DFT results

RbKW₂O₆ [Fm-3m] / PET-OMAD-S (machine-learned potential) / mean atomic volume: 12.2 Å3/atom
GaIn₂P₂As [Cm] / DFT-PBEsol / mean atomic volume: 24.4 Å3/atom
LaScTaNbO₈ [I-4] / DFT-PBE / mean atomic volume: 12.8 Å3/atom
Zn₅S₃Se₂ [R3m] / Stillinger-Weber (force field) / mean atomic volume: 21.0 Å3/atom
InGaSb2 [Cm] / DFT-PBEsol / mean atomic volume: 24.8 Å3/atom
zinc-blende CdTe [F-43m] / DFT-PBE / mean atomic volume: 36.4 Å3/atom; vs lab value: volume 34.01 Å³/atom (diffraction)
Zr₂CoFeIn [Cmmm] / DFT-PBEsol / mean atomic volume: 16.7 Å3/atom
β-MoSi2 [P6222] / DFT-PBEsol / mean atomic volume: 13.2 Å3/atom; vs lab value: MoSi2 (I4/mmm): volume 13.42 Å³/atom (diffraction)